{"formula": "rhombohedral Nb₃TaTiMo₂", "sg": "R3̄m", "case": "2:2 superlattice", "xc": "DFT (PBEsol)", "formation energy [eV/atom]": -0.08}
{"formula": "Po₃Bi₂", "case": "sheet, 180°-twisted bilayer with Po directly above non-interfacial Po", "xc": "DFT-LDA", "remark": "doubtful", "electron affinity [eV]": 4.66}
{"formula": "CrV2C", "sg": "Cmcm", "xc": "SevenNet-0 (machine-learned potential)", "remark": "doubtful: it relaxed to a cell whose proportions differ from the given one's by over 8%", "volume [Å³/atom]": 10.4}
{"formula": "tetragonal Ta₄FeP", "sg": "P4/mcc", "xc": "optB86b-vdW", "remark": "doubtful: it includes the strain energy of another functional's geometry", "formation energy [eV/atom]": -0.43}
{"formula": "rhombohedral NaTaO₃", "sg": "R3c", "xc": "SevenNet-l3i5 (machine-learned potential)", "volume [Å³/atom]": 12.2, "experiment": "NaTaO3 (Pnma): volume 11.74 Å³/atom (diffraction)"}
{"formula": "trigonal AgAuAl₂S₄", "sg": "P3m1", "case": "2:2 superlattice", "xc": "r2SCAN meta-GGA", "formation energy [eV/atom]": -0.78}
{"formula": "RuTe2", "sg": "Pa-3", "xc": "r2SCAN meta-GGA", "volume [Å³/atom]": 22.3, "experiment": "volume 21.75 Å³/atom (diffraction)"}
{"formula": "rocksalt CdTe", "sg": "Fm3̄m", "xc": "DFT-LDA", "volume [Å³/atom]": 25.9, "experiment": "CdTe (F-43m): volume 34.01 Å³/atom (diffraction)"}
{"formula": "HfZrTiAlN", "sg": "Amm2", "case": "1 + 1 superlattice", "xc": "optB86b-vdW", "density of states within about 0.4 eV of the Fermi level [states/eV per atom]": 0.581}
{"formula": "tetragonal TaP", "sg": "I4₁md", "xc": "DFT (PBEsol)", "formation energy [eV/atom]": -1.02}
{"formula": "cubic TmAl₃", "sg": "Pm3̄m", "xc": "WC", "calculated band gap [eV]": 0.00}
{"formula": "rhombohedral BaLa₂Fe", "sg": "R3m", "xc": "MACE-MPA-0 (machine-learned potential)", "highest zone-centre vibration of the computed cell [cm⁻¹]": 103.7}